Crystal, Symmetry, Case, Theory, Remark, Result, observed
Ga2Mg, -, "(0001) thin film, about 10 Å thick, with Sn for the outermost Ga", TASK, -, density of states N(E) averaged over approximately EF ± 0.2 eV 0.244 states/eV per atom, -
CdSeTeZn, "Cc, monoclinic", "(010) face, 4.3 Å film", optB88-vdW, -, electron affinity (EA) 3.43 eV, -
O3TeZn, "Pnma, orthorhombic", -, MACE-MPA-0 (machine-learned potential), -, atomic volume 12.6 Å^3/atom, O3TeZn (Pbca): volume 14.46 Å³/atom (diffraction)
C2Cr3, "Cmcm, orthorhombic", "vanadium substitutional on chromium (site 1 of 2), 1 in 18", HSE, -, density of states N(E) averaged over approximately EF ± 0.4 eV 0.479 states/eV per atom, -
N4Sc3Ti, "Cmmm, orthorhombic", "neutral Ti_Sc center (site 1 of 2), 32-atom cell", r²SCAN, -, density of states N(E) averaged over approximately EF ± 0.4 eV 0.216 states/eV per atom, -
eta-Mn3N2, I4/mmm, "(101) surface, 10.9 Å film", r²SCAN, not the ground state, total magnetic moment per atom 2.11 μB/atom, -
C2SiTi, "P63mc, hexagonal", "Ga_Si center, 1 in 8", r²SCAN, -, computed largest Eg near the Fermi energy 1.218 eV; computed energy separation between the highest filled and lowest empty states 0.000 eV, -
ErTl, "Pm-3m, cubic", -, HSE, -, computed band-gap energy 0.00 eV, -
RhV, "P4/mmm, tetragonal", "(101) face, 8.7 Å film", r²SCAN, -, density of states N(E) averaged over approximately EF ± 0.2 eV 1.113 states/eV per atom, -
Ga3Nb4Ta, "I4/mcm, tetragonal", "(101) face, 6.8 Å film", GGA-PBEsol, "doubtful: the average over energy may be far from the value at the Fermi level itself, and can even change the other way", density of states N(E) averaged over approximately EF ± 0.2 eV 0.932 states/eV per atom, -
ordered In0.375Ga0.625P, "Fmm2, orthorhombic", "Ge_Ga center (site 1 of 4), 1 in 10", HSE, doubtful: it includes the strain energy of another functional's geometry, substitution energy 2.01 eV, -
rock-salt SSc, "Fm-3m, cubic", "Bi_Sc center, 1 in 27", SG4, doubtful: it includes the strain energy of another functional's geometry, substitution energy 5.42 eV, -
Mo11V, "Immm, orthorhombic", -, PET-MAD-S 1.6 (machine-learned potential), -, lowest Γ-point phonon frequency excluding acoustic modes (imaginary reported as negative) 119.7 cm^-1, -
AuInNi2, "P4/mmm, tetragonal", -, r²SCAN, -, cell parameter a 4.004 Å; cell parameter along the c axis 3.583 Å, -
Hf7NbRh2Zn2, "Cm, monoclinic", close pair, PET-OMAD-S (machine-learned potential), -, energy of the pair relative to the two isolated defects -0.158 eV, -
AlBiO3, "Pnma, orthorhombic", "(100) face, 10.8 Å film", BEEF-vdW, doubtful: it includes the strain energy of another functional's geometry, γ_surf 0.96 J/m², -
SbZr2, "I4/mmm, tetragonal", -, DFT-LDA, -, density of states N(E) averaged over approximately EF ± 0.2 eV 0.743 states/eV per atom, -
AlCTi2 MAX phase, "P63/mmc, hexagonal", "Se_C center, 1 in 8", HSE03, -, density of states N(E) averaged over approximately EF ± 0.4 eV 0.361 states/eV per atom, -
Ge2Hf, "P3212, trigonal", "Ta_Hf center, 1 in 9", GGA-PBEsol, -, density of states N(E) averaged over approximately EF ± 0.4 eV 0.339 states/eV per atom, -
Ag3Al2NiTi6, "I4mm, tetragonal", -, r²SCAN, -, density of states N(E) averaged over approximately EF ± 0.4 eV 1.040 states/eV per atom, -
gamma-Ni2O4Si, -, -, r2SCAN+rVV10, -, maximum spin magnetic moment on a single atom 1.683 μ_B, "Ni2O4Si (Pnma): ordered moment 2.08 μB (for Ni, the larger of two sites' moments, at 2 K, by neutron diffraction, on a powder)"
AgS3ScSn, "Cmcm, orthorhombic", "(010) face, 6.8 Å film", GAM, -, valence band maximum below the vacuum level 5.17 eV, -
CLa6Sb2, "Fm-3m, cubic", -, r²SCAN, -, density of states N(E) averaged over approximately EF ± 0.2 eV 1.199 states/eV per atom, -
Al2CaPt, -, "(11-20) thin film, about 9 Å thick (on the ordered crystal's own axes), with Mg for the outermost Al", HSE, -, work function 3.53 eV, -
Cu2Mg4Y3, -, "(001) thin film, about 8 Å thick (on the ordered crystal's own axes), with Lu for the outermost Y", GGA-PBEsol, -, work function 3.34 eV, -
theta-CuGa2, -, -, r²SCAN, -, formation enthalpy -0.08 eV per atom, -
Nb2AlC MAX phase, P63/mmc, "Cr substituting for Nb, 1 in 16", GGA-PBEsol, -, density of states N(E) averaged over approximately EF ± 0.4 eV 0.403 states/eV per atom, -
Pd2Sc3Zn7, "C2/m, monoclinic", "neutral V_Sc center (15-fold site), 36-atom cell", SOGGA, -, density of states N(E) averaged over approximately EF ± 0.4 eV 0.663 states/eV per atom, -
HgSSeZn, "R3m, rhombohedral", -, r²SCAN, -, cell parameter a 4.053 Å; cell parameter along the c axis 20.46 Å, -
C4Mg3N8Zn, "R-3m, rhombohedral", -, GGA-PBEsol, -, stiffness matrix element C44 4.68 GPa; highest Gamma-point phonon wavenumber of the calculated cell 2105 cm^-1; mixing enthalpy with respect to R-3m MgCN2 and R-3m ZnCN2 1.118 meV per atom; Poisson's ratio (Voigt–Reuss–Hill average) 0.382, -
ClCuIO2Sr2, "I4mm, tetragonal", "(100) face, 5.9 Å film", HISS, doubtful: it includes the strain energy of another functional's geometry, γ_surf 0.89 J/m², -
Pd2Ag5, C2/c, "(001) surface, 3.7 Å film", r2SCAN+SOC, -, work function 4.18 eV, -